Calculated properties

- S (C2/c, No. 15): r2SCAN-L computed VBM–CBM gap 1.97 eV [expt.: S (Fddd): band gap 2.65 eV (298 K)]
- CuB2SiO6 (R-3): AM05+SOC computed VBM–CBM gap 0.00 eV
- K3AsP2 (C2/c), -0.8% uniaxial strain along [100]: optPBE-vdW computed VBM–CBM gap 0.50 eV
- RaMoF6 (R-3m, No. 166), (11-20)-plane biaxial strain: +2%, cell clamped out of plane: hybrid DFT (HSE06) computed VBM–CBM gap 2.23 eV
- wurtz-stannite AgCd2GaS4, (001) in-plane biaxial strain of -3%: PBEsol+D3(BJ) computed VBM–CBM gap 0.92 eV [expt.: unstrained AgCd2GaS4 (Pmn21): band gap 2.28 eV (single crystal, 297 K, optical absorption edge)]
- Cr2Ru (P-3m1, No. 164): vdW-DF (remark: doubtful) computed VBM–CBM gap 0.00 eV
- CaH2Se2 (P-3m1): hybrid DFT (HSE06) computed VBM–CBM gap 3.95 eV
- MgLaPt2Al2 (P-3m1, No. 164): hybrid DFT (HSE06) computed VBM–CBM gap 0.00 eV
- CdGaSbS (R3m): r2SCANh computed VBM–CBM gap 0.98 eV
- Pb2STe (I-42d): DFT (r2SCAN) computed VBM–CBM gap 0.78 eV
- K2ZnSnSe4 (I-42m): hybrid DFT (HSE06) computed VBM–CBM gap 2.80 eV
- ScPt5In2 (I4/mmm, No. 139), (001) in-plane biaxial strain of +0.75%: DFT (PBEsol) computed VBM–CBM gap 0.00 eV
- C15 TiCo2 (Fd-3m, No. 227): WC computed VBM–CBM gap 0.00 eV
- Ge4SeTe3 (Pm, No. 6), under an applied pressure of 4 GPa: evGW0@r2SCAN (remark: doubtful: the gap is so narrow that the bands may be crossed or inverted) computed VBM–CBM gap 0.12 eV
- CdSnBi2 (Pmmn), on the lattice of HgSnBi2: DFT (r2SCAN) computed VBM–CBM gap 0.00 eV
- VMo2Si3C6 (P3m1, No. 156), +3% strain applied along the [1-100] axis: SCAN computed VBM–CBM gap 0.00 eV
- BiO2 (C2/c, No. 15): hybrid DFT (HSE06) computed VBM–CBM gap 2.28 eV [expt.: band gap 2.0 eV (powder)]
- BaCu2AlS4 (I-42m, No. 121): DFT (r2SCAN) computed VBM–CBM gap 0.00 eV
- Ta12RhAuSb2 (Pmm2, No. 25), (001) in-plane biaxial strain of -0.8%: DFT (LDA) computed VBM–CBM gap 0.00 eV
- SbAl4BAs6 (P3m1, No. 156): DFT (PBEsol) computed VBM–CBM gap 0.00 eV
- CaGeTe2O8 (R-3m, No. 166): HSE12s computed VBM–CBM gap 0.00 eV
- LiSr2RuO6 (I4/m, No. 87): DFT (LDA) computed VBM–CBM gap 0.00 eV
- HfSn7B4N4 (Cm): hybrid DFT (HSE06) computed VBM–CBM gap 0.00 eV
- C4H2N2O4 (P21/c, No. 14), under an applied pressure of 3 GPa: HSE06+D3(BJ) computed VBM–CBM gap 3.66 eV
- Cu4CoAl5 (P4/mmm, No. 123): DFT (r2SCAN) computed VBM–CBM gap 0.00 eV
- Ba3Sc2Bi4 (C2/m, No. 12), (100) in-plane biaxial strain of +0.75%: evGW0@r2SCAN (remark: doubtful: the step to a band edge, which was taken from another method's bands, may not hold here) computed VBM–CBM gap 1.19 eV
- Y2Pt (Pnma, No. 62), (100) in-plane biaxial strain of +2%: DFT (PBEsol) computed VBM–CBM gap 0.00 eV
- Ni2InCuSn4 (P-3m1, No. 164): hybrid DFT (HSE06) computed VBM–CBM gap 0.00 eV
- HgCd5S2Te4 (P3m1, No. 156): Hartree-Fock computed VBM–CBM gap 6.39 eV
- CaLa2ZrO6 (R3, No. 146), at the lattice parameters of CaY2ZrO6: WC computed VBM–CBM gap 4.42 eV
- PSF3 (Pmn21, No. 31), under an applied pressure of 6 GPa: HSE06+D3 computed VBM–CBM gap 6.15 eV
- Cs2PdHg2Cl8 (C2/m, No. 12), at the lattice parameters of Rb2PdHg2Cl8: hybrid DFT (HSE06) computed VBM–CBM gap 3.53 eV